Computed values

According to rVV10, a nanosheet of Sb6S4Te5 (space group Cm) (1L) has a ΔEf of -0.1 eV per atom.
At the DFT (PBEsol) level, InAg6Sr2 (space group P-3m1) shows a ΔEf of -0.2 eV per atom.
At the DFT-LDA level, Sr2Na4Se3S (space group Cm) (remark: doubtful: it includes the strain energy of another functional's geometry) shows a ΔEf of -1.5 eV per atom.
At the r2SCAN meta-GGA level, Ni6Pt4CoFe3 (space group Pm) (remark: doubtful: it includes the strain energy of another functional's geometry) shows a ΔEf of 0.0 eV per atom.
According to DFT-LDA, ZnPt7Si2 (space group I4/mmm) (remark: doubtful: it includes the strain energy of another functional's geometry) has a ΔEf of -0.5 eV per atom.
According to r2SCAN meta-GGA, MoTi3Hf2Si4 (space group Pm) has a ΔEf of -0.8 eV per atom.
According to DFT (PBEsol), ZrPdSb (space group Pnma) has a ΔEf of -0.8 eV per atom.
According to AM05, In2Au5 (space group C2/c) (remark: doubtful: it includes the strain energy of another functional's geometry) has a ΔEf of -0.2 eV per atom.
According to mBEEF, CdPb2Se3 (space group P-3m1) (remark: doubtful: it includes the strain energy of another functional's geometry) has a ΔEf of -0.5 eV per atom.
At the DFT (PBEsol) level, Lu2SiO5 (space group P21/c) shows a ΔEf of -3.4 eV per atom.
According to HSE06 hybrid DFT, TaSiP (space group P4/nmm) (remark: doubtful: it includes the strain energy of another functional's geometry) has a ΔEf of -0.7 eV per atom.
According to r2SCAN meta-GGA, BiAu2BaSb (space group P4/nmm) has a ΔEf of -0.7 eV per atom.
According to DFT (PBEsol), CrW5 (space group C2/m) has a ΔEf of 0.0 eV per atom.
At the DFT (PBEsol) level, Co4Rh3Ru5Mo4 (space group Fmm2) shows a ΔEf of -0.1 eV per atom.
According to r2SCAN+D3(BJ), NiPtPd2S8 (space group C2/m) has a ΔEf of -0.4 eV per atom.
At the HSE06 hybrid DFT level, GdNbO4 (gadolinium niobate) (space group C2/c) (remark: doubtful: it includes the strain energy of another functional's geometry) shows a ΔEf of -3.2 eV per atom.
At the r2SCAN+rVV10 level, NiGe (nickel germanide) (space group P4/nmm) shows a ΔEf of -0.2 eV per atom.
At the DFT-LDA level, Sr3BaO8 (space group Fmmm) (remark: doubtful: it includes the strain energy of another functional's geometry) shows a ΔEf of -2.3 eV per atom.
At the rev-vdW-DF2 level, Bi3Ca4SbSe8F4 (space group I4mm) shows a ΔEf of -1.8 eV per atom.
At the AM05 level, PdCrO4 (space group Cmmm) (remark: doubtful: it includes the strain energy of another functional's geometry) shows a ΔEf of -1.2 eV per atom.
Experimentally, NpNa4O5 (I4/m) has a formation enthalpy of -2300 kJ/mol (298.15 K, solution calorimetry). At the MACE-MPA-0 (machine-learned potential) level, NpNa4O5 (space group I4/m) shows a ΔEf of -2.4 eV per atom.
According to MACE-MPA-0 (machine-learned potential), FeW2MoS4 (space group P-1) has a ΔEf of -0.4 eV per atom.
According to HSE06 hybrid DFT, Au2SrP (space group I-4m2) (remark: doubtful: it includes the strain energy of another functional's geometry) has a ΔEf of -0.7 eV per atom.
At the DFT-LDA level, Mo3W2S9Se (space group Cm) (remark: doubtful: it includes the strain energy of another functional's geometry) shows a ΔEf of -1.0 eV per atom.
At the r2SCAN meta-GGA level, Ti3Ru (space group Cmcm) shows a ΔEf of -0.4 eV per atom.
According to r2SCAN meta-GGA, NdAgSn (space group P63mc) has a ΔEf of -0.6 eV per atom.
At the PET-OMat-S (machine-learned potential) level, Sn5Co2LuLa3 (space group Cm) shows a ΔEf of -0.6 eV per atom.
At the PBEsol+D3(BJ) level, Cd4Te2SSe (space group Cm) shows a ΔEf of -0.4 eV per atom.
According to r2SCAN meta-GGA, Ni4Sc3Y (space group R-3m) has a ΔEf of -0.4 eV per atom.
According to rev-vdW-DF2, SnAu5As2 (space group Immm) (remark: doubtful: it includes the strain energy of another functional's geometry) has a ΔEf of 0.1 eV per atom.
According to r2SCAN meta-GGA, Sn6RuCo3Zr6 (space group P-6) has a ΔEf of -0.4 eV per atom.
According to DFT (PBEsol), Pt2MoGe3 (space group Pmc2_1) has a ΔEf of -0.4 eV per atom.